Calculated properties

r²SCAN predicts that B3PAsSb (space group Cm, monoclinic) has a formation energy of -0.03 eV per atom.
HSE predicts that Fe2Sr2OS2Cl2 (space group I4/mmm, tetragonal) (-2% uniaxial strain along [001]) has a magnetic moment of 0.89 μB per atom.
WC gives Al2CuRh (space group Fm-3m, cubic) a density of states within about 0.2 eV of the Fermi level of 0.351 states/eV per atom and a mean Fermi velocity of 8.511 10⁵ m/s.
BEEF-vdW predicts that Ba2ZrNbO6 (space group Fm-3m) has a calculated band gap of 0.00 eV.
GW (G0W0 from HSE06) predicts that Al2GaP2As (space group P3m1, trigonal) (at 1.5 GPa) has a calculated band gap of 2.23 eV.
r²SCAN gives GaZn2Sc3 (space group P-3m1, trigonal) (+1.6% biaxial strain in the (0001) plane) (remark: without LO-TO splitting) a highest zone-center phonon of 237 cm⁻¹.
r²SCAN gives SnSi2Ge3 (space group I-4m2, tetragonal) (+1% uniaxial strain along [001]) a volume of 23.7 Å³ per atom.
r²SCAN+D3(BJ) gives Sn3Pt2S8Se2 (space group P3m1) a hole mass (harmonic mean over directions) of 1.718 m_e.
rMGGAC predicts that alpha′-InAg3 (+1.8% shear strain between [110] and [001]) has a density of states within about 0.2 eV of the Fermi level of 0.287 states/eV per atom and a mean Fermi velocity of 12.61 10⁵ m/s.
GGA-PBEsol predicts that YFr3F6 (space group I4/m, tetragonal) (remark: doubtful: two programs disagree under PBEsol) has a hole mass (harmonic mean over directions) of 3.931 m_e.
GGA-PBEsol gives NiLa2Si3 (space group Pmm2, orthorhombic) an electrons' mean free path at 300 K of 6.186 nm.
r²SCAN predicts that CuAu-ordered InCuS2 (-1.5% biaxial strain in the (110) plane) (remark: without LO-TO splitting) has a highest zone-center phonon of 310 cm⁻¹. Measurements on unstrained InCuS2 (I-42d) find a highest zone-centre phonon of 328 cm⁻¹ (infrared spectroscopy).